Mg2Gd (Fd-3m): calculated and measured properties

Lattice constant a
- calculated, DFT (PBEsol): 8.501 Å
- measured: 8.576 Å (Cu2Mg type)
- measured: 8.575 Å (Cu2Mg type)

Volume
- calculated, DFT (PBEsol): 25.6 Å³/atom
- calculated, PET-OMat-S (machine-learned potential): 26.7 Å³/atom
- calculated, DFT (r2SCAN): 26.49 Å³/atom
- calculated, SevenNet-0 (machine-learned potential): 26.41 Å³/atom
- calculated, r²SCAN+rVV10: 26.39 Å³/atom
- calculated, DFT (PBE): 26.56 Å³/atom
- measured: 26.27 Å³/atom (diffraction)
- measured: 26.04 Å³/atom (diffraction)